Calculated properties

Crystal, Symmetry, Method, Remark, Result, experimental value
Mg2H4MoWO10, P1, PET-OMAD-S (machine-learned potential), -, G_Hill 29.03 GPa; polycrystalline Young's modulus (Hill) 74.10 GPa; highest zone-center phonon frequency of the computed cell 3458 cm^-1; ΔE_mix vs. P1̄ MgH₂MoO₅ and P1̄ MgH₂WO₅ 0.007 meV/atom; Poisson's ratio (Hill) 0.276; polycrystalline longitudinal sound velocity 4.941 km/s, -
C8 Nb1 Si4 Ta3, P3m1, PET-MAD-S 1.6 (machine-learned potential), -, G_Hill 112.2 GPa; polycrystalline Young's modulus (Hill) 285.7 GPa; elastic tensor component C11 370.1 GPa; elastic tensor component C12 102.8 GPa; elastic tensor component C13 130.2 GPa; elastic tensor component C33 429.1 GPa, -
iridium palladium nickel germanide IrPd₂NiGe₂, P4̄m2, PET-OMat-S (machine-learned potential), -, G_Hill 41.01 GPa; polycrystalline Young's modulus (Hill) 113.4 GPa; elastic tensor component C11 196.9 GPa; elastic tensor component C12 132.3 GPa; elastic tensor component C13 130.7 GPa; elastic tensor component C33 295.7 GPa, -
hafnium zirconium nitride HfZrN₂, Pmmn, PET-OMAD-S (machine-learned potential), -, G_Hill 150.1 GPa; polycrystalline Young's modulus (Hill) 371.4 GPa; Poisson's ratio (Hill) 0.237; polycrystalline longitudinal sound velocity 6.379 km/s; transverse acoustic velocity vT in polycrystalline form 3.743 km/s; Debye temperature from elastic constants 546.6 K, -
zinc nickel oxide ZnNi₃O₄, Pm3̄m, PET-OMat-S (machine-learned potential), not the ground state, G_Hill 81.98 GPa; polycrystalline Young's modulus (Hill) 214.8 GPa; highest zone-center phonon frequency of the computed cell 454.8 cm^-1; ΔE_mix vs. Fm3̄m NiO and Fm3̄m ZnO -1.754 meV/atom; Poisson's ratio (Hill) 0.310; polycrystalline longitudinal sound velocity 6.736 km/s, -
magnesium tin selenide MgSn₃Se₄, Pm3̄m, MACE-MPA-0 (machine-learned potential), -, G_Hill 19.74 GPa; polycrystalline Young's modulus (Hill) 52.03 GPa; highest zone-center phonon frequency of the computed cell 96.64 cm^-1; Poisson's ratio (Hill) 0.318; polycrystalline longitudinal sound velocity 3.659 km/s; transverse acoustic velocity vT in polycrystalline form 1.892 km/s, -
CoAuGeSi, Pmn21, MACE-MPA-0 (machine-learned potential), -, G_Hill 29.68 GPa; polycrystalline Young's modulus (Hill) 82.32 GPa, -
Pb4SnSe3Te2, R3m, MACE-MPA-0 (machine-learned potential), -, G_Hill 20.88 GPa; polycrystalline Young's modulus (Hill) 53.62 GPa; elastic tensor component C11 68.77 GPa; elastic tensor component C12 24.31 GPa; elastic tensor component C13 32.49 GPa; elastic tensor component C33 56.19 GPa, -
Ge1 I2 La1 Y1, P2/m, PBE+D3(BJ), -, G_Hill 15.15 GPa; polycrystalline Young's modulus (Hill) 38.01 GPa; highest zone-center phonon frequency of the computed cell 193.3 cm^-1; ΔE_mix vs. R3̄m La₂GeI₂ and R3̄m Y₂GeI₂ 10.42 meV/atom; Poisson's ratio (Hill) 0.254, -
LiMgPdHg intermetallic, F4̄3m, PET-OMat-S (machine-learned potential), -, G_Hill 14.29 GPa; polycrystalline Young's modulus (Hill) 40.14 GPa; elastic tensor component C11 72.06 GPa; elastic tensor component C12 69.01 GPa; elastic tensor component C44 40.61 GPa; Poisson's ratio (Hill) 0.405, -
As4 Ga3 In2 P1, R3m, GGA-PBEsol, -, G_Hill 35.36 GPa; polycrystalline Young's modulus (Hill) 89.72 GPa; elastic tensor component C11 116.5 GPa; elastic tensor component C12 40.97 GPa; elastic tensor component C13 34.12 GPa; elastic tensor component C33 129.9 GPa, -
Al5P4As, I-4, PET-OMAD-S+D3(BJ) (machine-learned potential), -, G_Hill 40.88 GPa; polycrystalline Young's modulus (Hill) 105.5 GPa; elastic tensor component C11 129.6 GPa; elastic tensor component C12 56.33 GPa; elastic tensor component C13 66.27 GPa; elastic tensor component C33 120.1 GPa, -
Mn₂Fe₃Co₃ intermetallic, R3̄m, MEAM (force field), -, G_Hill 67.00 GPa; polycrystalline Young's modulus (Hill) 180.4 GPa; elastic tensor component C11 331.9 GPa; elastic tensor component C12 142.5 GPa; elastic tensor component C13 104.6 GPa; elastic tensor component C33 391.3 GPa, -
Hf2 S1 Se2 Te1, P3m1, rev-vdW-DF2, -, G_Hill 22.37 GPa; polycrystalline Young's modulus (Hill) 54.74 GPa; elastic tensor component C11 106.4 GPa; elastic tensor component C12 20.76 GPa; elastic tensor component C13 10.36 GPa; elastic tensor component C33 38.63 GPa, -
Cd2 Hg3 Pb1 S3 Se3, P31m, PET-OMat-S (machine-learned potential), -, G_Hill 10.42 GPa; polycrystalline Young's modulus (Hill) 28.92 GPa; highest zone-center phonon frequency of the computed cell 268.7 cm^-1; ΔE_mix vs. P3m1 CdHgSSe and P3m1 PbHgSSe -4.411 meV/atom, -
As1 K1 Mg2 O3 Zn2, Amm2, SevenNet-0 (machine-learned potential), -, G_Hill 23.74 GPa; polycrystalline Young's modulus (Hill) 62.62 GPa; highest zone-center phonon frequency of the computed cell 550.6 cm^-1, -
Mo1 S2 Se2 W1, P3m1, GFN1-xTB (tight binding), -, G_Hill 31.32 GPa; polycrystalline Young's modulus (Hill) 79.09 GPa; ΔE_mix vs. P6̄m2 WMoSe₄ and P6̄m2 WMoS₄ -10.44 meV/atom; Poisson's ratio (Hill) 0.263, -
Ti2InN3, P-3m1, SevenNet-0 (machine-learned potential), -, G_Hill 89.20 GPa; polycrystalline Young's modulus (Hill) 240.0 GPa; elastic tensor component C11 370.9 GPa; elastic tensor component C12 173.1 GPa; elastic tensor component C13 218.4 GPa; elastic tensor component C33 371.9 GPa, -
NaTh₃ intermetallic, Pm3̄m, GGA-PBEsol, -, G_Hill 22.22 GPa; polycrystalline Young's modulus (Hill) 57.85 GPa; alloy formation energy referenced to the Fm3̄m phases of thorium and sodium 429.3 meV/atom; Poisson's ratio (Hill) 0.302; polycrystalline longitudinal sound velocity 2.821 km/s; transverse acoustic velocity vT in polycrystalline form 1.503 km/s, -
Ge1 Mg2 O6 Ti1, R3, SevenNet-0 (machine-learned potential), -, G_Hill 75.43 GPa; polycrystalline Young's modulus (Hill) 195.6 GPa; highest zone-center phonon frequency of the computed cell 688.2 cm^-1; ΔE_mix vs. R3̄ MgTiO₃ and R3̄ MgGeO₃ 24.27 meV/atom; Poisson's ratio (Hill) 0.296; polycrystalline longitudinal sound velocity 7.822 km/s, -
W₁₄TaMo intermetallic, I4̄2m, GFN1-xTB (tight binding), -, G_Hill 77.81 GPa; polycrystalline Young's modulus (Hill) 213.3 GPa; highest zone-center phonon frequency of the computed cell 405.9 cm^-1; ΔE_mix vs. P4̄m2 W₇Mo and P4̄m2 W₇Ta -51.34 meV/atom, -
Ge1 Mg2 O6 Sn1, R3, MACE-MPA-0 (machine-learned potential), -, G_Hill 96.73 GPa; polycrystalline Young's modulus (Hill) 244.8 GPa; elastic tensor component C11 313.7 GPa; elastic tensor component C12 116.5 GPa; elastic tensor component C13 104.9 GPa; elastic tensor component C33 286.5 GPa, -
Hf1 S1 Se1 Si2 Zr1, Imm2, PET-OMAD-S (machine-learned potential), -, G_Hill 77.99 GPa; polycrystalline Young's modulus (Hill) 193.1 GPa; highest zone-center phonon frequency of the computed cell 381.4 cm^-1; ΔE_mix vs. P4mm Zr₂Si₂SeS and P4mm Hf₂Si₂SeS 0.416 meV/atom; Poisson's ratio (Hill) 0.238; polycrystalline longitudinal sound velocity 5.662 km/s, -
Fe₃Ni₂ intermetallic, C2/m, SevenNet-0 (machine-learned potential), -, G_Hill 50.00 GPa; polycrystalline Young's modulus (Hill) 133.4 GPa; Poisson's ratio (Hill) 0.334; polycrystalline longitudinal sound velocity 4.903 km/s; transverse acoustic velocity vT in polycrystalline form 2.449 km/s; Debye temperature from elastic constants 364.0 K, "Fe0.60Ni0.40 (alloy, Fm-3m): shear modulus = 72 GPa (paramagnetic-state modulus)"
sodium zinc telluride Na₂Zn₃Te₄, P4̄3m, SevenNet-0 (machine-learned potential), -, G_Hill 10.03 GPa; polycrystalline Young's modulus (Hill) 27.65 GPa; elastic tensor component C11 50.06 GPa; elastic tensor component C12 31.73 GPa; elastic tensor component C44 10.65 GPa, -
B2 Ga1 P3, Cmc2₁, GGA-PBE, -, G_Hill 99.63 GPa; polycrystalline Young's modulus (Hill) 234.9 GPa; Poisson's ratio (Hill) 0.179; calculated Vickers hardness (empirical relation) 15.04 GPa, -
rock salt silver monochloride, Fm3̄m, GFN1-xTB (tight binding), -, G_Hill 8.93 GPa; polycrystalline Young's modulus (Hill) 25.58 GPa; elastic tensor component C11 105.2 GPa; elastic tensor component C12 42.25 GPa; elastic tensor component C44 2.41 GPa; Poisson's ratio (Hill) 0.433, "shear modulus = 8.1 GPa (rocksalt), Young's modulus = 20 GPa, C11 = 75.8 GPa (at a low temperature, from ultrasonic speeds of sound, on a single crystal), C12 = 36.2 GPa (NaCl type, single crystal, 298 K), C44 = 6.25 GPa (NaCl structure, single crystal, 298 K), Poisson's ratio = 0.41 (cerargyrite)"
Hf₃Zr intermetallic, Pmm2, PET-OMAD-S (machine-learned potential), -, G_Hill 41.99 GPa; polycrystalline Young's modulus (Hill) 109.8 GPa, -
Co₂PtPdNi₈ intermetallic, Pm, PET-OMat-S (machine-learned potential), -, G_Hill 84.02 GPa; polycrystalline Young's modulus (Hill) 220.2 GPa; highest zone-center phonon frequency of the computed cell 273.6 cm^-1; Poisson's ratio (Hill) 0.311; polycrystalline longitudinal sound velocity 5.387 km/s; transverse acoustic velocity vT in polycrystalline form 2.824 km/s, -
Al5 As2 P1 Sb2, Cm, PET-OMat-S (machine-learned potential), -, G_Hill 35.67 GPa; polycrystalline Young's modulus (Hill) 89.57 GPa; highest zone-center phonon frequency of the computed cell 401.2 cm^-1; ΔE_mix vs. Imm2 Al₅PAs₄ and Imm2 Al₅PSb₄ 16.60 meV/atom; Poisson's ratio (Hill) 0.256; calculated Vickers hardness (empirical relation) 5.386 GPa, -
calcium aluminum gallium oxide CaAlGa₃O₇, P1, MACE-MPA-0+D3(BJ) (machine-learned potential), -, G_Hill 37.03 GPa; polycrystalline Young's modulus (Hill) 98.86 GPa; highest zone-center phonon frequency of the computed cell 831.7 cm^-1; ΔE_mix vs. C2/c CaGa₄O₇ and C2/c CaAl₄O₇ 2.843 meV/atom; Poisson's ratio (Hill) 0.335; polycrystalline longitudinal sound velocity 6.110 km/s, -
Ba1 Mn1 O6 Sr1 Zr1, Pmmm, PET-OMat-S (machine-learned potential), not the ground state, G_Hill 92.74 GPa; polycrystalline Young's modulus (Hill) 226.9 GPa; highest zone-center phonon frequency of the computed cell 698.1 cm^-1, -